Q: What does GFN1-xTB (tight binding) give for 4H-Si?
A: The average volume per atom is 22.0 Å^3/atom.
In experiments on Si (Fd-3m), the volume is 20.02 Å³/atom (300 K, diffraction).

Task: estimate the DFT-r2SCAN result for F4Ni3O2 (space group Pmn21) (remark: not the ground state).
Answer: largest on-site spin moment 1.904 μ_B

Q: What does DFT-PBEsol give for BiO6Sr2Ta (space group Pmm2) (on the lattice of Ba2BiTaO6)?
A: The mean nearest-neighbor separation is 2.093 Å and the mean bond length between the Sr site and its 8 nearest neighbours is 2.800 Å.

Task: estimate the DFT-PBE result for BrI2Na3 (space group P-3m1) (+3% biaxial strain in the (0001) plane).
Answer: static relative permittivity 9.2

Task: estimate the DFT-PBEsol result for an isolated sheet of GaTe (+2% uniaxial strain in its plane, at right angles to a shortest lattice vector).
Answer: mh* (harmonic average over directions) 0.325 mₑ, strain energy Es 1.590 meV/atom and in-plane uniaxial stress (+ tensile, − compressive) 0.729 N/m

Task: estimate the DFT-PBEsol result for Mg5O6Zn (space group Cmmm) (at 2.5 GPa).
Answer: average volume per atom 9.3 Å^3/atom

Task: estimate the HSE06@PBE result for N8Si3Zr3 (space group C2) (at 4 GPa).
Answer: calculated smallest direct gap 2.835 eV

Task: estimate the PET-MAD-S 1.6 (machine-learned potential) result for N2TaZr (space group P-6m2) (-2.25% uniaxial strain along [11-20], other dimensions held) (remark: without LO-TO splitting).
Answer: highest Γ-point phonon frequency 712 cm-1

Q: What does r2SCAN+D4 give for Br2Cu2O (space group Pmmm)?
A: The total magnetic moment per atom is 0.25 Bohr magnetons per atom.

Q: What does DFT-PBEsol give for ordered Mg0.2Zn0.8O (space group R3m) (+1% biaxial strain in the (0001) plane)?
A: The average electron effective mass is 0.17 mₑ.

Task: estimate the PBE+U result for LiLuCr3O8 (space group P3m1).
Answer: largest on-site spin moment 2.220 μ_B

Task: estimate the MACE-MPA-0 (machine-learned potential) result for fluorite TiO2 (space group Fm-3m).
Answer: average volume per atom 9.4 Å^3/atom
Measurements on TiO2 (P42/mnm) find a volume of 10.41 Å³/atom (diffraction).

Q: What does DFT-r2SCAN give for matlockite-type BaFCl (space group P4/nmm)?
A: The average volume per atom is 23.3 Å^3/atom.
As measured, BaFCl (P4/nmm) has a volume of 23.56 Å³/atom (diffraction).

Q: What does PET-MAD-S 1.6 (machine-learned potential) give for Al2PtRh (space group P4/mmm) (-2.25% biaxial strain in the (001) plane, other dimensions held)?
A: The lowest optical phonon frequency at Γ (imaginary shown as negative) is 110.1 cm-1.

Task: estimate the Stillinger-Weber (force field) result for CdZnS2 (space group R3m).
Answer: lowest optical phonon frequency at Γ (imaginary shown as negative) 98.43 cm-1

Q: What does DFT-PBEsol give for InScN2 (space group P3m1) (at 12 GPa)?
A: The lowest optical phonon frequency at Γ (imaginary shown as negative) is 167.2 cm-1.